Simulation summary

When Mn3Cu3Sn2 intermetallic (P-6m2) is calculated with MACE-MPA-0 (machine-learned potential), the volume per atom is 15 Å3/atom. When AlP3Sb2 (P-6m2) is calculated with MACE-MPA-0 (machine-learned potential), the volume per atom is 26 Å3/atom. When Br3Li6N (I4/m) (started as I4/m) is calculated with GGA-PBE, the volume per atom is 18 Å3/atom. When Br3Li6N (Fm-3m) is measured, the volume is 17.59 Å³/atom (diffraction). When NiAs-type niobium monosulfide (P63/mmc) is calculated with DFT-LDA, the volume per atom is 15 Å3/atom. In the lab, it shows a volume of 15.42 Å³/atom (diffraction). We ran GGA-PBE on TiNbGe2Si2 (C2) (+0.8% biaxial strain in the (100) plane) and found that its volume per atom is 16 Å3/atom. We ran GFN1-xTB (tight binding) on ordered Si0.5Ge0.5 (Pmma) and found that its volume per atom is 23 Å3/atom. When BaCaIP (Pmm2) is calculated with r2SCAN meta-GGA, the volume per atom is 46 Å3/atom. When hexagonal close-packed zinc (at 8 GPa) is calculated with GGA-PBEsol, the volume per atom is 13 Å3/atom. Measurements on Zn (P63/mmc) at ambient pressure find a volume of 15.21 Å³/atom (diffraction). When Mo (P63/mmc) is calculated with PET-MAD-S 1.6 (machine-learned potential), the volume per atom is 16 Å3/atom. Experiment gives Mo (Im-3m) a volume of 15.58 Å³/atom (diffraction). When Ti2Nb3N5 (R-3m) (+1% biaxial strain in the (11-20) plane) is calculated with MACE-MPA-0 (machine-learned potential), the volume per atom is 10 Å3/atom. We ran GGA-PBE on magnesia (MgO) (at 5 GPa) and found that its volume per atom is 9 Å3/atom. Experiment gives MgO (Fm-3m) at ambient pressure a volume of 9.35 Å³/atom (300 K, diffraction). We ran AM05 on RuPt (P-6m2) (at 2 GPa) and found that its volume per atom is 14 Å3/atom.